DFT results

Formula & Space group & Case & Method & Remark & Result & measured \\
\hline
TmRbO2(11-20) slab & #166 & 3.4-Å-thick slab & DFT-HSE06 & doubtful & theoretical band gap 3.46 eV & - \\
AlGa6BAs8 & #6 & neutral point defect Al_Ga (site 5 of 6), 64-atom supercell, referenced to the pure elements & BEEF-vdW & doubtful: it includes the strain energy of another functional's geometry & formation energy E_f -0.28 eV & - \\
Ni5Fe(101) slab & #123 & 11.9-Å-thick slab & DFT-r2SCAN & - & workfunction 4.45 eV & - \\
Pt7ZrGe2(100) slab & #139 & 4.0-Å-thick slab & mBEEF & doubtful: it includes the strain energy of another functional's geometry & surface energy per unit area 1.89 J m⁻² & - \\
ordered W0.8Mo0.2GeSi & #1 & point defect Al_Ge (next to 2 Ge, 3 Si and 5 W), 1 in every 10 substituted & DFT-PBEsol & - & substitution energy E_sub -0.52 eV & - \\
Y4SeS2 & #166 & point defect P_S, 1 in every 8 substituted & DFT-r2SCAN & - & electronic DOS in a window of about ±0.4 eV centered on the Fermi energy 0.540 states/eV per atom & - \\
Rh3Ge2 & P-3m1 & neutral Ge vacancy, 30-atom cell, Ge-rich & SG4 & doubtful: it includes the strain energy of another functional's geometry & formation energy E_f 3.76 eV & - \\
TlAu3O6 & C2/m & sheet, 1 layer & HSE06+D3 & - & theoretical band gap 3.23 eV & - \\
TlSrO2Br(010) slab & #11 & 6.5-Å-thick slab & DFT-HSE06 & - & theoretical band gap 3.50 eV & - \\
Y8PTe4Se3 & R-3m & neutral Te-on-Y antisite (next to 3 Se and 3 Te), 32-atom cell, from the pure elements & DFT-r2SCAN & doubtful & formation energy E_f 2.38 eV & - \\
GaZnAg6 & #123 & neutral point defect H_i, 32-atom supercell, referenced to the pure elements & r²SCAN+D4 & - & formation energy E_f 0.71 eV & - \\
InGaS3 & P61 & Cl substituting for S (site 2 of 3), 1 in 18 & r²SCAN+D4 & - & theoretical widest band gap in the vicinity of the Fermi level 1.626 eV; theoretical energy gap between occupied and unoccupied states 0.175 eV & undoped InGaS3 (P61): band gap 2.73 eV (imaging spectroscopic ellipsometry) \\